Q: What does DFT (r2SCAN) give for Y7In2Se3 (space group C2/m, #12)?
A: The calculated bandgap energy is 0.00 eV.

Q: What does rev-vdW-DF2 give for Ti2SnPtS8 (space group P2/m) (-1% biaxial strain in the (001) plane)?
A: The electronic DOS in a window of about ±0.4 eV centered on the Fermi energy is 0.264 states/eV per atom, the strain energy per atom is 1.853 meV/atom and the mean in-plane stress σ∥ (positive = tensile) is -1.393 GPa.

Task: estimate the r²SCAN+rVV10 result for HfNbS4 (space group P-3m1, #164).
Answer: electronic DOS in a window of about ±0.4 eV centered on the Fermi energy 0.342 states/eV per atom

Task: estimate the rSCAN result for A15 Nb3Si (+2.4% uniaxial strain along [001]).
Answer: electronic DOS in a window of about ±0.2 eV centered on the Fermi energy 1.124 states/eV per atom

Task: estimate the HSEsol result for Ti2MoS2Se4 (space group P3m1).
Answer: calculated minimum vertical band gap 1.208 eV

Task: estimate the PET-OMAD-S (machine-learned potential) result for Bi3Sb2Se (space group Immm, #71).
Answer: volume 29.9 Å3/atom

Q: What does hybrid DFT (HSE06) give for MgHg2ZnTe4 (space group P-4m2, #115) (on the lattice of CdHg2ZnTe4)?
A: The calculated bandgap energy is 1.08 eV.

Task: estimate the r²SCAN+D3(BJ) result for C8H6O2 (space group P21/c, #14).
Answer: volume 9.9 Å3/atom

Q: What does MACE-MPA-0 (machine-learned potential) give for B2 MgY?
A: The GH is 28.00 GPa, the Hill-averaged Young's modulus is 69.06 GPa, the single-crystal elastic constant C11 is 62.91 GPa, the single-crystal elastic constant C12 is 33.29 GPa, the single-crystal elastic constant C44 is 42.83 GPa and the Poisson's ratio (Voigt–Reuss–Hill average) is 0.233.
Measurements on it find a shear modulus of 26.8 GPa (Voigt average from measured stiffnesses), a C11 of 53.3 GPa, a C12 of 36.4 GPa and a C44 of 39 GPa.

Task: estimate the TASK result for Rb2PdF3Cl (space group Amm2, #38).
Answer: calculated minimum vertical band gap 2.336 eV

Q: What does PET-OMat-S (machine-learned potential) give for MgHg2ZnS4 (space group R3m, #160)?
A: The volume is 24.2 Å3/atom.

Task: estimate the PBEsol+DMFT result for VCrPt6 (space group P4/mmm, #123) (+1.5% biaxial strain in the (001) plane).
Answer: highest long-lived on-site d-electron moment in the paramagnetic (PM) phase 3.964 μ_B and largest instantaneous d-shell magnetic moment 4.112 μ_B

Q: What does DFT (LDA) give for Fe6GaTl (space group P4/mmm, #123)?
A: The electronic DOS in a window of about ±0.2 eV centered on the Fermi energy is 0.563 states/eV per atom, the spin polarization near the Fermi level is -14.67 %, the largest single-site spin moment (m_max) is 2.387 μ_B, the MAE (positive for easy axis) is 0.049 meV/atom, the magnetocrystalline anisotropy energy density (positive for an easy axis) is 0.651 MJ/m³ and the orbital moment of the most magnetic element is 0.071 μ_B.

Q: What does evGW0@r²SCAN give for Mg2PbZnTe4 (space group Pm, #6) (+1.5% uniaxial strain along [100])?
A: The calculated bandgap energy is 1.40 eV.

Task: estimate the DFT (r2SCAN) result for AgPd2Zn (space group Fm-3m, #225) (remark: doubtful).
Answer: average Fermi velocity 9.509 10⁵ m/s

Q: What does DFT-PBEsol give for SrMnCdP (space group P4/nmm, #129)?
A: The enthalpy of formation is -0.57 eV atom⁻¹.

Task: estimate the DFT-PBEsol result for LaYAl2 (space group Fm-3m, #225) (remark: doubtful).
Answer: average Fermi velocity 5.252 10⁵ m/s

Task: estimate the DFT (r2SCAN) result for Ti2CoAl (space group I4/mmm, #139).
Answer: electronic DOS in a window of about ±0.2 eV centered on the Fermi energy 0.792 states/eV per atom, spin polarization near the Fermi level 27.99 % and largest single-site spin moment (m_max) 1.163 μ_B

Task: estimate the WC result for L12 Fe3Ga.
Answer: volume 11.8 Å3/atom
Measurements on it find a volume of 12.45 Å³/atom (diffraction).

Q: What does DFT (r2SCAN) give for HFeOSe (space group Pm, #6) (-3% biaxial strain in the (010) plane, other dimensions held)?
A: The mean nearest-neighbour (NN) spacing is 1.613 Å, the shortest bond length from Fe to its first coordination sphere is 1.804 Å and the maximum first-shell bond length around iron is 2.035 Å.

Task: estimate the MACE-MPA-0 (machine-learned potential) result for half-Heusler ZrPdPb (space group F-43m).
Answer: enthalpy of formation -0.48 eV atom⁻¹

Task: estimate the DFT-PBEsol result for LaCoSn6 (space group P4/mmm, #123) (at 1.5 GPa).
Answer: volume 25.0 Å3/atom

Task: estimate the DFT (r2SCAN) result for Cu4Zr2Te5S (space group Cm, #8) (+4.5% biaxial strain in the (001) plane, other dimensions held).
Answer: strain energy per atom 33.26 meV/atom and mean in-plane stress σ∥ (positive = tensile) 4.445 GPa

Task: estimate the DFT (r2SCAN) result for Pb3ZnSe4 (space group R-3m, #166).
Answer: volume 26.6 Å3/atom